First-principles data

| Crystal | Symmetry | Case | Theory | Theoretical band gap [eV] | experiment |
|---|---|---|---|---|---|
| clinopyroxene MgGeO3 | C2/c | - | PBE0@PBE | 5.3 | MgGeO3 (Pbca): optical gap = 5.68 eV (polycrystal, 295 K, diffuse reflectance) |
| monoclinic nickel cadmium silicide Ni4Cd3Si3 | Pm, #6 | +1.6% (100) biaxial strain | DFT-PBEsol | 0.0 | - |
| tetragonal intermetallic Ti2Zn | I4/mmm, #139 | cell parameters taken from Hf2Zn | DFT-PBEsol | 0.0 | - |
| hexagonal tungsten molybdenum telluride WMoTe4 | P-6m2, #187 | - | rev-vdW-DF2 | 0.7 | - |